DFT results

GeHfN8Si4 (R3m) | GFN1-xTB (tight binding) | m_e* 1.32 m_0
AuPd3 (Pm-3m), with the lattice vectors of AuAg3 | revPBE | mean density of states in a window of roughly ±0.2 eV centred on E_F 1.404 states/eV per atom
Se4SnZr (I-4) | GGA-PBEsol | average volume per atom 30.1 Å^3/atom
NaSb (P21/c), -1.5% strain applied along the [100] axis | PET-OMat-S (machine-learned potential) | average volume per atom 30.5 Å^3/atom [experiment: unstrained NaSb (P21/c): volume = 29.80 Å³/atom (diffraction)]